Calculated properties

With r2SCAN+D3(BJ), we obtain for WMo2TiSe8 (P3m1) an enthalpy of formation of -0.81 eV atom⁻¹.
Calculations on Fe7Ru (Fm-3m) with r2SCAN meta-GGA yield an enthalpy of formation of 0.14 eV atom⁻¹.
With DFT (PBEsol), we obtain for Hg8Cd2SeS5Te4 (Cm) an enthalpy of formation of -0.16 eV atom⁻¹.
With AM05, we obtain for Bi2RuAlO6 (R-3m) (remark: doubtful: it includes the strain energy of another functional's geometry) an enthalpy of formation of -1.53 eV atom⁻¹.
Measurements on PtTe2 (P-3m1) find a formation enthalpy of -81 kJ/mol, or -0.28 eV/atom (powder, 298.15 K, calorimetry). With RPA@r2SCAN, we obtain for PtTe2 (P63mc) an enthalpy of formation of -0.40 eV atom⁻¹.
With r2SCAN+D3(BJ), we obtain for Ta2Re2S5Te3 (P3m1) an enthalpy of formation of -0.61 eV atom⁻¹.
Calculations on Fe4Co4SiGe3 (Cc) with PET-OMat-S (machine-learned potential) yield an enthalpy of formation of -0.19 eV atom⁻¹.
Calculations on NaLi3H4Se4 (P2) with MS2 (remark: doubtful: it includes the strain energy of another functional's geometry) yield an enthalpy of formation of -0.69 eV atom⁻¹.